Simulation summary

When O6 Rh1 Sb1 V2 [P1] is calculated with PBE+U, the volume is 12 Å³/atom. When bcc elemental silver is calculated with PET-OMat-S (machine-learned potential), the volume is 18 Å³/atom. As measured, Ag (Fm-3m) has a volume of 16.87 Å³/atom (diffraction). When Hf4 N4 Zr1 [I4/m] is calculated with DFT-HSE06, the density of states within about 0.2 eV of the Fermi level is 0.320 states/eV per atom. We ran DFT-PBEsol on Ba1 Cd2 Ge2 Li2 [R-3m] (+2% [1-100] uniaxial strain) and found that its lattice constant a is 4.613 Å, its lattice constant c is 25.73 Å, its density is 5.553 g/cm³, its mean distance to the nearest neighbour is 2.807 Å, its shortest distance from Cd to its first shell of neighbours is 2.696 Å and its longest distance from Cd to its first shell of neighbours is 2.821 Å. As measured, unstrained Ba1 Cd2 Ge2 Li2 (R-3m) has a = 4.593, c = 26.119 Å (single crystal, 200 K, single-crystal X-ray diffraction). We ran DFT-r2SCAN on Mg2 O1 Sc6 [Fm-3m] and found that its lattice constant a is 9.097 Å, its density is 2.950 g/cm³, its mean distance to the nearest neighbour is 2.448 Å, its shortest distance from Mg to its first shell of neighbours is 3.216 Å and its longest distance from Mg to its first shell of neighbours is 3.216 Å. When Cs1 F1 Mn4 O5 [P-4m2] is calculated with PBE+U, the largest spin moment on one atom is 4.300 μB. We ran DFT-PBEsol on Ca1 Se2 Y1 [P6₃/mmc] and found that its volume is 24 Å³/atom. When Be1 Ga2 Te4 [I-4] (+1% biaxial strain parallel to (001)) is calculated with RS-DDH, the calculated band gap is 1.5 eV. We ran PET-OMat-S (machine-learned potential) on Cd4 Sn1 Te5 [Imm2] and found that its energy of formation is -0.4 eV/atom. We ran DFT-PBEsol on ScInO3 [P2/m] and found that its volume is 20 Å³/atom. We ran MACE-MPA-0 (machine-learned potential) on ordered Mg₀.₄Zn₀.₆S [Imm2] (-1% [010] uniaxial strain) and found that its volume is 21 Å³/atom. We ran PET-OMAD-S (machine-learned potential) on Ti4CdC3 [P63/mmc] (remark: without LO-TO splitting) and found that its top optical phonon is 669 cm-1. We ran DFT-r2SCAN on Cu1 Ti2 V3 [R-3m] and found that its calculated band gap is 0.0 eV. We ran DFT-PBEsol on Co1 Ir5 Ni2 [I4/mmm] (remark: doubtful) and found that its net moment is 0.4 μB/atom. When Bi1 O6 Rb1 V2 [I-42m] is calculated with DFT-HSE06, the net moment is 0.2 μB/atom. When silver zinc tin sulfide [P-42m] (P-42m chemical order, 33% hetero-pairs) is calculated with DFT-HSE06, the calculated band gap is 0.0 eV.